compound & symmetry & case & functional & result & lab value \\
\hline
GaAs & F-43m & on the lattice of GaP & DFT-LDA & Hill-averaged shear modulus G_H 48.93 GPa; VRH Young's modulus 129.6 GPa; elastic stiffness c11 165.3 GPa; elastic stiffness c12 101.3 GPa; elastic stiffness c44 65.03 GPa & unstrained GaAs (F-43m): shear modulus = 46.6 GPa, Young's modulus = 119 GPa (single crystal); unstrained GaAs (cubic, F-43m): C11 = 119 GPa (298 K), C12 = 53.8 GPa (single crystal); unstrained GaAs (zinc blende, F-43m): C44 = 59.4 GPa (300 K) \\
Mg4CdZnO6 & P-3m1 & - & PET-OMat-S (machine-learned potential) & Hill-averaged shear modulus G_H 74.24 GPa; VRH Young's modulus 190.1 GPa; elastic stiffness c11 261.3 GPa; elastic stiffness c12 91.09 GPa; elastic stiffness c13 75.34 GPa; elastic stiffness c33 290.9 GPa & - \\
ZnGeN2 & R3m & - & PET-MAD-S 1.6 (machine-learned potential) & Hill-averaged shear modulus G_H 88.45 GPa; VRH Young's modulus 224.0 GPa; elastic stiffness c11 304.1 GPa; elastic stiffness c12 108.0 GPa; elastic stiffness c13 71.25 GPa; elastic stiffness c33 327.1 GPa & - \\
zinc-blende GaSb & F-43m & - & r2SCAN+rVV10 & Hill-averaged shear modulus G_H 31.42 GPa; VRH Young's modulus 78.96 GPa; elastic stiffness c11 84.65 GPa; elastic stiffness c12 38.78 GPa; elastic stiffness c44 38.80 GPa & shear modulus = 34.2 GPa (isotropic average of measured elastic constants), Young's modulus = 85 GPa (polycrystal, 298 K), C11 = 90.89 GPa (zinc blende), C12 = 40.4 GPa (ZnS type, single crystal, adiabatic), C44 = 43.2 GPa (300 K) \\
α-GeS & Pnma & at 2 GPa & DFT (PBEsol) & Hill-averaged shear modulus G_H 36.76 GPa; VRH Young's modulus 89.48 GPa & - \\
Al6P2NAs3 & P31m & - & MACE-MPA-0 (machine-learned potential) & Hill-averaged shear modulus G_H 33.66 GPa; VRH Young's modulus 89.37 GPa; elastic stiffness c11 125.7 GPa; elastic stiffness c12 68.16 GPa; elastic stiffness c13 56.78 GPa; elastic stiffness c33 165.4 GPa & - \\
WNi2Al & Fm-3m & - & PET-OMat-S (machine-learned potential) & Hill-averaged shear modulus G_H 43.64 GPa; VRH Young's modulus 122.5 GPa; elastic stiffness c11 227.3 GPa; elastic stiffness c12 201.8 GPa; elastic stiffness c44 92.79 GPa; Poisson's ratio ν_H in the Hill approximation 0.403 & - \\
YGdCuO4 & Cmcm & - & MACE-MPA-0 (machine-learned potential) & Hill-averaged shear modulus G_H 60.02 GPa; VRH Young's modulus 159.0 GPa & - \\
AlW7 & P2/m & - & PET-MAD-S 1.6 (machine-learned potential) & Hill-averaged shear modulus G_H 121.2 GPa; VRH Young's modulus 308.4 GPa; Poisson's ratio ν_H in the Hill approximation 0.272; longitudinal sound speed in the polycrystalline material 4.733 km/s; isotropic aggregate V_S 2.647 km/s; Debye temperature Θ_D from the average sound velocity 349.9 K & - \\
Au3Zn & R-3m & - & PET-OMat-S (machine-learned potential) & Hill-averaged shear modulus G_H 10.96 GPa; VRH Young's modulus 31.89 GPa; elastic stiffness c11 124.2 GPa; elastic stiffness c12 108.3 GPa; elastic stiffness c13 109.2 GPa; elastic stiffness c33 176.2 GPa & - \\
ordered Al0.25Ga0.75BNP & P-6m2 & - & PET-OMAD-S+D3(BJ) (machine-learned potential) & Hill-averaged shear modulus G_H 54.33 GPa; VRH Young's modulus 139.6 GPa; elastic stiffness c11 438.1 GPa; elastic stiffness c12 178.9 GPa; elastic stiffness c13 13.28 GPa; elastic stiffness c33 75.45 GPa & - \\
Cd5Zn3Se8 & Cm & - & Stillinger-Weber (force field) & Hill-averaged shear modulus G_H 30.91 GPa; VRH Young's modulus 78.86 GPa; Poisson's ratio ν_H in the Hill approximation 0.276; longitudinal sound speed in the polycrystalline material 4.221 km/s; isotropic aggregate V_S 2.349 km/s; Debye temperature Θ_D from the average sound velocity 263.7 K & - \\